Calculations on zinc metatitanate (space group C2/m) with PBE+D3(BJ) (remark: doubtful) yield a CBM effective mass of 2.75 mₑ.

With MACE-MPA-0 (machine-learned potential), we obtain for Ge2CO6 (space group C222) (remark: without LO-TO splitting) a top zone-centre optical mode of 1066 cm^-1.

With MACE-MPA-0 (machine-learned potential), we obtain for Mg3Sb2As2P2 (space group Cmm2) (under uniaxial strain of +1% in the [010] direction) a strain energy per atom of 0.271 meV/atom and an axial stress under uniaxial loading (tensile positive) of 0.326 GPa.

With r2SCAN+rVV10, we obtain for La2PbZrO6 (space group R-3) (remark: without LO-TO splitting) a top zone-centre optical mode of 655 cm^-1.

Calculations on RuNi2Si6 (space group P-3m1) with PET-OMat-S (machine-learned potential) yield a mean atomic volume of 14.0 Å3/atom.

Calculations on cubic sodium molybdate (under uniaxial strain of +0.5% in the [001] direction) with LAK yield a strain energy per atom of 0.114 meV/atom and an axial stress under uniaxial loading (tensile positive) of 0.626 GPa.

Calculations on Ru2B3 (space group P63/mmc) (ε_biax = +1% in the (10-10) plane) with r2SCAN yield a cell parameter along the c axis of 12.91 angstrom, a mass per unit volume of 8.210 g/cm³, a ⟨d_NN⟩ of 2.057 angstrom, a shortest B–neighbor distance in the first coordination shell of 1.853 angstrom, a largest B–ligand distance in the first coordination shell of 2.206 angstrom and a lattice strain perpendicular to the (10-10) planes of -0.758 %. In experiments on unstrained Ru2B3 (P63/mmc), a = 2.905, c = 12.816 Å (neutron powder diffraction). In experiments on unstrained Ru2B3 (hexagonal, P63/mmc), the density is 8.32 g/cm³ (theoretical density).

With PBE0@PBE, we obtain for tungsten(VI) oxide (space group Cmcm) (+3.6% [001] uniaxial strain, lateral dimensions fixed) a theoretical smallest valence-to-conduction band gap at the same k-point of 3.429 eV. Experiment gives unstrained WO3 (P21/c) a smallest direct gap of 3.5 eV (direct optical gap, photoelectrochemical).